MoZrTe4 (Pmmn)
functional: r²SCAN+rVV10
mean atomic volume: 28 Å³ per atom

RhCuAl6 (Fm-3m)
functional: DFT (r2SCAN)
mean atomic volume: 14 Å³ per atom

CaScSb (I4/mmm)
functional: MS-PBEl
mean atomic volume: 28 Å³ per atom

Nb3Ge5As (C2)
functional: MS1
mean atomic volume: 16 Å³ per atom

Ca2SnSe2S (Imm2), +2.25% biaxial strain in the (001) plane
functional: rSCAN
mean atomic volume: 27 Å³ per atom

LaCoGa3 (I4mm)
functional: DFT (PBEsol)
mean atomic volume: 18 Å³ per atom

KCs3RbF5 (Cm)
functional: DFT (PBEsol)
mean atomic volume: 24 Å³ per atom

AlBNAs (R3m), -3% biaxial strain in the (11-20) plane
functional: DFT (r2SCAN)
mean atomic volume: 12 Å³ per atom

Hg2Pt3 (P-3m1)
functional: MS0
mean atomic volume: 17 Å³ per atom

LiScTe2 (R3m)
functional: DFT (PBEsol)
mean atomic volume: 28 Å³ per atom

Pd9InSb2 (P-3m1)
functional: DFT (r2SCAN)
mean atomic volume: 16 Å³ per atom

Sc3Rb2KTe6 (Cm)
functional: DFT-LDA
mean atomic volume: 31 Å³ per atom

AuSrAs (P63/mmc)
functional: DFT (r2SCAN)
mean atomic volume: 25 Å³ per atom

Au4LaSb (F-43m)
functional: PET-OMat-S (machine-learned potential)
mean atomic volume: 22 Å³ per atom

InSc2N3 (Immm), -1.6% biaxial strain in the (010) plane
functional: DFT (r2SCAN)
mean atomic volume: 12 Å³ per atom

AuPtNb2 (I4/mmm)
functional: DFT (PBEsol)
mean atomic volume: 16 Å³ per atom

Bi2CdK4 (R-3m)
functional: DFT (PBEsol)
mean atomic volume: 46 Å³ per atom

SrCaZnBi2 (Cmc21)
functional: HISS
mean atomic volume: 31 Å³ per atom

PdCoSr2N (P4/mmm)
functional: SevenNet-0 (machine-learned potential)
mean atomic volume: 21 Å³ per atom

KSe (dipotassium diselenide) (Immm)
functional: WC
mean atomic volume: 36 Å³ per atom

CaSrNBr (P-3m1)
functional: DFT-LDA
mean atomic volume: 21 Å³ per atom

LiCsS (R-3m)
functional: PET-OMAD-S (machine-learned potential)
mean atomic volume: 31 Å³ per atom

SnTe (tin monotelluride) (Pnma)
functional: hybrid DFT (HSE06)
mean atomic volume: 32 Å³ per atom
experimental value: SnTe (Fm-3m): volume 31.55 Å³/atom (diffraction)

Zn2SnS4 (I-42m)
functional: hybrid DFT (HSE06)
mean atomic volume: 23 Å³ per atom

Ni2Nb (Immm)
functional: PET-OMat-S (machine-learned potential)
mean atomic volume: 13 Å³ per atom

ScCo4Au (F-43m)
functional: DFT (r2SCAN)
mean atomic volume: 13 Å³ per atom

Sc2NiPd (P4/mmm)
functional: DFT (r2SCAN)
mean atomic volume: 17 Å³ per atom

CuAgZnSiSTe3 (P1), -0.8% biaxial strain in the (001) plane
functional: hybrid DFT (HSE06)
mean atomic volume: 26 Å³ per atom

InTaO4 (indium tantalate) (Cmmm), +4.5% biaxial strain in the (001) plane
functional: PET-OMAD-S+D3(BJ) (machine-learned potential)
mean atomic volume: 13 Å³ per atom
experimental value: unstrained InTaO4 (P2/c): volume 11.98 Å³/atom (diffraction)

wakefieldite (yttrium orthovanadate)
functional: DFT (PBEsol)
mean atomic volume: 13 Å³ per atom
experimental value: volume 13.28 Å³/atom (diffraction)

CdZnMg2Te4 (Pm), +1.2% biaxial strain in the (001) plane
functional: OFR2
mean atomic volume: 32 Å³ per atom

8H-silicon carbide, -1.5% uniaxial strain along [1-100]
functional: r²SCAN+D3(BJ)-ATM
mean atomic volume: 10 Å³ per atom
experimental value: unstrained SiC (8-layer polytype, P63mc): volume 10.34 Å³/atom (diffraction)